crystal	space group	case	functional	result	lab value
hexagonal cadmium telluride	-	relaxed from Cmc2_1	MACE-MPA-0 (machine-learned potential)	elastic stiffness constant C44 9.92 GPa; energy relative to wurtzite 0.00 meV per atom; Poisson's ratio (Voigt–Reuss–Hill average) 0.342; aggregate compressional wave velocity VP 3.002 km s⁻¹; transverse elastic wave velocity in the polycrystal 1.472 km s⁻¹; Debye characteristic temperature from elastic data 147.9 K	CdTe (F-43m): Poisson's ratio = 0.4; CdTe (zinc blende, F-43m): Debye temperature = 163 K (from elastic constants); CdTe (zincblende, F-43m): longitudinal speed of sound = 3.4 km/s (300 K), transverse speed of sound = 1.7 km/s (300 K)
simple cubic Bi	Pm-3m	-	RPBE+D3	elastic stiffness constant C44 6.28 GPa; Poisson's ratio (Voigt–Reuss–Hill average) 0.331	Bi (R-3m): Poisson's ratio = 0.33 (polycrystal, 295 K)
Pb₂SnLa	P4/mmm	-	PET-MAD-S 1.6 (machine-learned potential)	elastic stiffness constant C44 15.80 GPa; Poisson's ratio (Voigt–Reuss–Hill average) 0.341; aggregate compressional wave velocity VP 2.533 km s⁻¹; transverse elastic wave velocity in the polycrystal 1.244 km s⁻¹; Debye characteristic temperature from elastic data 135.0 K	-
rock salt titanium carbide	-	-	DFT (PBE)	elastic stiffness constant C44 168.4 GPa; Poisson's ratio (Voigt–Reuss–Hill average) 0.212; aggregate compressional wave velocity VP 10.02 km s⁻¹; transverse elastic wave velocity in the polycrystal 6.051 km s⁻¹; Debye characteristic temperature from elastic data 919.5 K	C44 = 175 GPa (cubic, single crystal, 298 K), Poisson's ratio = 0.187, longitudinal speed of sound = 10.09 km/s (ceramic, 96% dense, pulse-echo ultrasonic), transverse speed of sound = 6.1 km/s (ceramic, 96% dense, pulse-echo ultrasonic), Debye temperature = 860 K (calorimetric)
niobium nitride	I4₁md	-	MACE-MPA-0 (machine-learned potential)	elastic stiffness constant C44 157.8 GPa; Poisson's ratio (Voigt–Reuss–Hill average) 0.302; aggregate compressional wave velocity VP 8.408 km s⁻¹; transverse elastic wave velocity in the polycrystal 4.478 km s⁻¹; Debye characteristic temperature from elastic data 669.7 K	NbN (hexagonal epsilon-NbN, P63/mmc): Poisson's ratio = 0.272 (ceramic, 300 K, ultrasonic interferometry), longitudinal speed of sound = 8.77 km/s (ceramic, 300 K, ultrasonic interferometry), transverse speed of sound = 4.91 km/s (ceramic, 300 K, ultrasonic interferometry), Debye temperature = 738 K (ceramic, 300 K, from elastic constants, ultrasonic interferometry)
Bi3Sb5	R3m	-	MACE-MPA-0+D3(BJ) (machine-learned potential)	elastic stiffness constant C44 11.66 GPa; Poisson's ratio (Voigt–Reuss–Hill average) 0.336; aggregate compressional wave velocity VP 2.363 km s⁻¹; transverse elastic wave velocity in the polycrystal 1.174 km s⁻¹; Debye characteristic temperature from elastic data 123.8 K	-
B2 ZnAu	Pm3̄m	-	DFT (PBEsol)	elastic stiffness constant C44 57.85 GPa; Poisson's ratio (Voigt–Reuss–Hill average) 0.420	C44 = 66.6 GPa (single crystal, 0 K, resonant ultrasound spectroscopy)
magnesium tin nitride	R3m	-	DFT (PBEsol)	elastic stiffness constant C44 43.83 GPa; Poisson's ratio (Voigt–Reuss–Hill average) 0.306; aggregate compressional wave velocity VP 6.212 km s⁻¹; transverse elastic wave velocity in the polycrystal 3.281 km s⁻¹; Debye characteristic temperature from elastic data 452.4 K	-
PbHgLi₂	P6₃/mmc	-	PET-OMat-S (machine-learned potential)	elastic stiffness constant C44 6.82 GPa; Poisson's ratio (Voigt–Reuss–Hill average) 0.399	-
K	Im-3m	-	DFT (PBE)	elastic stiffness constant C44 2.69 GPa; Poisson's ratio (Voigt–Reuss–Hill average) 0.349	C44 = 1.9 GPa (bcc, 298 K), Poisson's ratio = 0.35 (bcc)
InCuAg₂	P4/mmm	-	MACE-MPA-0 (machine-learned potential)	elastic stiffness constant C44 27.41 GPa; Poisson's ratio (Voigt–Reuss–Hill average) 0.375	-
Mn₂ZrHfSi₂	P6̄2m	-	SevenNet-l3i5 (machine-learned potential)	elastic stiffness constant C44 82.51 GPa	-
gold	Fm3̄m	-	AM05	elastic stiffness constant C44 37.14 GPa	C44 = 42 GPa (fcc, 298 K)
BiLiO₂	R3̄m	-	DFT (PBEsol)	elastic stiffness constant C44 21.28 GPa	-
NbGe	Fm-3m	-	DFT (PBEsol)	elastic stiffness constant C44 23.02 GPa; Poisson's ratio (Voigt–Reuss–Hill average) 0.336; aggregate compressional wave velocity VP 5.449 km s⁻¹; transverse elastic wave velocity in the polycrystal 2.706 km s⁻¹; Debye characteristic temperature from elastic data 347.9 K	-
zirconium monoarsenide	Fm3̄m	-	DFT (PBE)	elastic stiffness constant C44 32.64 GPa	-